First-principles data

At the r²SCAN level, CoCaC (P4_2/mmc) shows a volume of 16 Å³/atom. According to r²SCAN, the VKTeO6 (10-13) surface (P-31c) (remark: may be polar) has a surface energy of 0.5 J/m2. According to HSE, ZnYAsO (P4/nmm) has a computed band gap of 1.8 eV. Measurements on it find a band gap of 1.9 eV (optical). At the r2SCAN+U, with HSE06's ε∞ level, Sm2MnTiO6 (P21/c) shows a static dielectric constant of 27. At the HSE level, KSrNb2O6F (Ima2) (temperature: 300) shows a lattice thermal conductivity in its best direction at 300 K by the Boltzmann equation in HSE06 of 2.53 W/(m K), a mean lattice thermal conductivity with one isotope of each element at 300 K by the Boltzmann equation in HSE06 of 2.05 W/(m K), a share of the heat-carrying phonons' scattering that is by four-phonon collisions at 300 K by the Boltzmann equation in HSE06 of 13.8 %, a free path beyond which half of the heat is carried at 300 K by the Boltzmann equation in HSE06 of 3.4 nm, a lattice thermal conductivity along a at 300 K by the Boltzmann equation in HSE06 of 2.53 W/(m K) and a lattice thermal conductivity along b at 300 K by the Boltzmann equation in HSE06 of 1.91 W/(m K). At the r²SCAN level, In2Ni6Ho3 (Im-3m) shows a resistivity at 300 K of 89 μΩ cm. At the phonons alone in r2SCAN, at 300 K level, PdY (Pnma) shows a mean free path of electrons at 300 K of 6.4 nm. According to r2SCAN+rVV10, Sn2K2S5 (C2/c) has a formation energy of -0.9 eV/atom. At the r²SCAN level, HfLi2N2 (P-3m1) shows a density of 7.40 g/cm³, an energy above competing phases of -111 meV/atom and a cohesive energy of 5.20 eV/atom. According to r²SCAN, Al2Mn (I4/mmm) has a Young's modulus of 147 GPa. At the r2SCAN+rVV10, from the optical spectrum level, GaLa5Te4 (I4/m) shows a plasma energy of the free electrons of 2.97 eV. According to B3LYP, AlCd2AgO4 (Pmn2_1) has a computed least direct gap of 2.26 eV, a computed band gap with spin-orbit coupling of 2.04 eV, a density of 5.88 g/cm³ and an energy above competing phases of 20 meV/atom. At the r2SCAN+rVV10 level, RhNi2S4 (Imma) shows a volume of 15 Å³/atom. According to r²SCAN, GaCo3Nb2 (P6_3/mmc) has a largest atomic moment of 1.90 μB, a magnetisation of 0.91 T, a size of the spin polarisation at Fermi level of 10 % and a lead of parallel spins over the best other order of 36 meV per magnetic atom. At the r2SCAN with the gap of G₀W₀@r2SCAN, with independent particles level, TaTiGaO6 (P4_2nm) (gap: G0W0, wavelength: 193, period: 100, width: 30, height: 150) shows a film's refractive index n at 193 nm of 2.27 and a film's extinction coefficient k at 193 nm of 0.98. According to HSE06 with independent particles, indium selenobromide (InSeBr) (P2_1/c) has an electronic permittivity by independent particles on HSE06's bands of 5.39 and an absorption coefficient at 248 nm on HSE06's bands of 54.02 per μm. At the G0W0 with the Bethe-Salpeter equation (from r2SCAN) level, cubic SrSnO3 (Pm-3m) shows an energy of the lowest direct exciton by G0W0 and the Bethe-Salpeter equation of 4.43 eV. According to r²SCAN, Ni3Co3Mn4Si2 (P-6m2) has a magnetic moment of 1.8 μB/atom. At the r²SCAN level, the (501) surface of Cu2CdIn2Se5 (C2221) shows a surface energy of 0.4 J/m2. At the r²SCAN level, Os3Co (Pmmm) shows a volume of 14 Å³/atom. At the DFT (r2SCAN) level, monoclinic MnCuO2 (start: r²SCAN) shows a band gap of the r2SCAN run from which G0W0 starts of 0.87 eV. According to r2SCAN+rVV10 with the gap of HSE06, with independent particles, Zn2HgS3 (Fdd2) has a highest principal long-wave refractive index of 2.47 and an energy of the single oscillator that stands for its dispersion of 5.5 eV. At the r²SCAN level, SnIn2ZnP4 (I-42m) shows an electronic permittivity of 10.15, a lowest optical vibration at Γ of 77 cm⁻¹, a highest vibration at Γ, with the longitudinal shift of 354 cm⁻¹ and a largest principal static permittivity of 12.82. At the r²SCAN level, ZnCuMg (Imma) shows a formation energy of -0.2 eV/atom.